Calculated properties

According to r2SCAN, Fe7Cu (#225) has a spin polarisation near the Fermi level of -68.56 % and a largest spin moment on one atom of 2.872 μB.
According to r2SCAN, NiAu (R-3m) (on the lattice of PdAu) has a spin polarisation near the Fermi level of -75.78 % and a largest spin moment on one atom of 0.792 μB.
At the rev-vdW-DF2 level, VPt2S4Te2 (#12) (remark: doubtful) shows a spin polarisation near the Fermi level of 74.11 %.
According to PBEsol, Co2Cu5Ni5 (#12) (+1.5% biaxial strain in the (001) plane) has a spin polarisation near the Fermi level of -53.47 %, a largest spin moment on one atom of 1.729 μB, an energy relative to the unstrained cell of 3.126 meV/atom and a mean in-plane stress, positive in tension of 2.978 GPa.
At the EV93 level, MnFe8Pt2Pd (#38) (+6.75% shear strain between [001] and [010]) (remark: not the ground state) shows a spin polarisation near the Fermi level of -59.74 % and a largest spin moment on one atom of 3.549 μB.
At the PBEsol level, CeAu2Si2 (I4/mmm) shows a spin polarisation near the Fermi level of 71.66 % and a largest spin moment on one atom of 0.550 μB. Experimentally, it has an ordered moment of 1.29 μB (for Ce, 5 K, ordered moment of the A-type antiferromagnet).
At the SOGGA level, Hf3FeIr2 (#123) (+2.4% biaxial strain in the (001) plane, other dimensions held) shows a spin polarisation near the Fermi level of 28.30 %, a largest spin moment on one atom of 0.965 μB, an energy relative to the unstrained cell of 24.77 meV/atom and a mean in-plane stress, positive in tension of 10.06 GPa.
According to optB88-vdW, Nb3MnFe2 (#123) has a spin polarisation near the Fermi level of 46.18 %.
According to r2SCAN, pyrite-type MnTe2 (#205) (remark: doubtful: differences from other cells or methods may come from unequal k-meshes, smearings or other settings) has a spin polarisation near the Fermi level of -61.63 %.
At the MVS level, ZrCuF6 (Fm-3m) (on the lattice of ZrAuF6) shows a spin polarisation near the Fermi level of -100 % and a largest spin moment on one atom of 0.805 μB.
At the rev-vdW-DF2 level, Mn2CoS2O4 (#8) (+0.8% uniaxial strain along [010]) (remark: doubtful) shows a spin polarisation near the Fermi level of 70.82 %.
According to mBEEF, CeIrAl4Si2 (#123) has a spin polarisation near the Fermi level of 54.74 % and a largest spin moment on one atom of 0.934 μB. In the lab, it shows an ordered moment of 1.41 μB (tetragonal KCu4S3 type, for Ce, 3.2 K, neutron powder diffraction).